Calculated properties

crystal  space group  system  expt.  functional  remark  result
NaAu2PSe4  I222, no. 23  at 1.5 gigapascals  -  HISS  -  volume 24.9 Å³/atom
calcium lanthanum hafnium oxide (CaLa2HfO6)  R3, no. 146  -  -  PBEsol  -  elastic Debye temperature 395.0 K
ordered Rb0.5Li0.5Cl  P4/nmm, no. 129  +0.8% uniaxial deformation along [001]  -  PBEsol  without LO-TO splitting  highest zone-center phonon frequency 390 cm-1
CuAu-ordered Ga0.5Al0.5As  P-4m2, no. 115  -  -  SCAN+rVV10  -  volume 22.6 Å³/atom
ordered AlTa0.5Nb0.5Se4  Immm, no. 71  -  -  PBEsol+DMFT  -  largest lasting moment of a d shell in the paramagnet 0.068 μB; largest instantaneous moment of a d shell 1.678 μB; mass enhancement of the quasiparticles 1.030
ordered Zr0.25Ti0.75S2  R-3m, no. 166  -  -  TM  -  volume 20.0 Å³/atom
Cu2ZnSiSTe3  Cm  -  -  PET-MAD-S 1.6 (machine-learned potential)  -  formation energy -0.33 eV/atom
cesium potassium selenide (CsKSe)  F-43m, no. 216  -  -  PBEsol+D3  -  mean electron effective mass 0.32 m_e
lanthanum nickel germanide (LaNiGe)  P-6m2, no. 187  -  -  PBEsol  -  phonon-limited resistivity at 300 K 63.8 μΩ cm
beryllium magnesium zinc sulfide (BeMg2ZnS4)  P-42m, no. 111  -  -  PBEsol  -  formation energy -1.14 eV/atom
Au2P2Se3S  P1  -  -  HSE06+D3(BJ)  -  formation energy -0.01 eV/atom
calcium zirconium oxide  Cmcm, no. 63  -  CaZrO3 (Pm-3m): volume 12.99 Å³/atom (diffraction)  r2SCAN  -  volume 12.6 Å³/atom